DFT results

PBEsol run on ZrTiIr4Cu2 (space group P4/mmm), 2 + 2 superlattice finished: mean atomic volume = 14 A^3/atom
LAK run on Cu2Ni2InSb (space group Imm2), 1 + 1 superlattice (remark: doubtful: it includes the strain energy of another functional's geometry) finished: ΔHf = 0.1 eV atom⁻¹
mTASK run on LaIrPdSb2 (space group P4/nmm) finished: theoretical band-gap energy = 0.0 eV
PET-MAD-S 1.6 (machine-learned potential) run on In4HgSeTeS (space group P2/m), 3 + 3 superlattice finished: ΔHf = -0.4 eV atom⁻¹
HSE06 run on Li4SiGeTe6 (space group Pmm2), 2 + 2 superlattice finished: mass per unit volume = 4.159 g/cm^3, average nearest-neighbor distance ⟨dNN⟩ = 2.591 angstrom, a = 4.228 angstrom, cell parameter along the b axis = 13.11 angstrom, length of lattice vector c = 12.88 angstrom, average distance from Si to its 4 nearest neighbors = 2.554 angstrom
PBEsol run on indium niobate (InNbO4) (space group P21212) finished: mean atomic volume = 12 A^3/atom; vs measured: InNbO4 (P2/c): volume = 11.96 Å³/atom (diffraction)
TPSS run on vanadium monoboride (VB) (space group Pnma) finished: near-Fermi-level density of states (DOS, window half-width ≈ 0.4 eV) = 0.299 states/eV per atom
r²SCAN run on BaSrMg2Co2Ga4 (space group P4/mmm), 1 + 1 superlattice finished: bulk elastic modulus = 64 GPa
TM run on Fe3Ir (space group P63/mmc) finished: near-Fermi-level density of states (DOS, window half-width ≈ 0.4 eV) = 1.315 states/eV per atom
HSE06 run on SrY2Se4 (space group P2/m) finished: a = 7.044 angstrom, cell parameter along the b axis = 4.175 angstrom, length of lattice vector c = 7.558 angstrom, mass per unit volume = 4.551 g/cm^3, average nearest-neighbor distance ⟨dNN⟩ = 2.878 angstrom, conventional-cell β = 107.4 degrees; vs measured: SrY2Se4 (CaFe2O4 type, Pnma): density = 5 g/cm³ (X-ray density)
MACE-MPA-0 (machine-learned potential) run on Li2TaNbFe2Sn2 (space group Pmn21), 2 + 2 superlattice finished: G_Hill = 88.08 GPa, modulus of elasticity (Hill average) = 226.5 GPa, VRH Poisson's ratio = 0.286, isotropic aggregate VP = 5.608 km s⁻¹, speed of sound (shear waves, polycrystal) = 3.071 km s⁻¹, Debye temperature (elastic) = 421.4 K
PBEsol run on La2Y2PTeSe2 (space group P2/m), 2 + 2 superlattice finished: mean atomic volume = 26 A^3/atom
SCAN+rVV10 run on TiCu2 (space group P6/mmm) (remark: doubtful: the cell isn't fully relaxed) finished: ΔHf = -0.2 eV atom⁻¹
PBEsol run on LaDyCo4B2C2 (space group Amm2), 1 + 1 superlattice (remark: not the ground state) finished: net spin moment = 0.5 μB/atom
PBEsol run on Cu2AlGaTe4 (space group Pc), 2 + 2 superlattice finished: ΔHf = -0.3 eV atom⁻¹
r²SCAN run on Zr3Ta3AlIr (space group R3), 1 + 1 superlattice finished: mean atomic volume = 19 A^3/atom
SevenNet-l3i5 (machine-learned potential) run on Pt4CoNi (space group P4/mmm), 1 + 1 superlattice finished: mean atomic volume = 14 A^3/atom
LDA+SOC run on Cr4CoRh (space group Pmma), 2 + 2 superlattice finished: net spin moment = 0.0 μB/atom
HSE06@PBE run on cubic BaSnO3 (space group Pm-3m) finished: theoretical band-gap energy = 2.6 eV; vs measured: band gap = 3.17 eV (cubic perovskite, single crystal, 5 K, optical absorption)
r²SCAN run on Fe4Pt6CoNi (space group P4/mmm), 2 + 2 superlattice finished: net spin moment = 1.5 μB/atom
HSE06 run on Mn2Ga2Se5, two-dimensional crystal, two layers, parallel, Se over a deeper Se finished: valence band maximum below the vacuum level = 4.5 eV
HSE06 run on Si2Ge2N4SO (space group Cm), 2 + 2 superlattice finished: electron effective mass m* = 0.39 mₑ
HSE06 run on Mo4C3 (space group R-3m) finished: theoretical band-gap energy = 0.0 eV
PBEsol run on CoPdSi2 (space group P21) finished: ΔHf = -0.5 eV atom⁻¹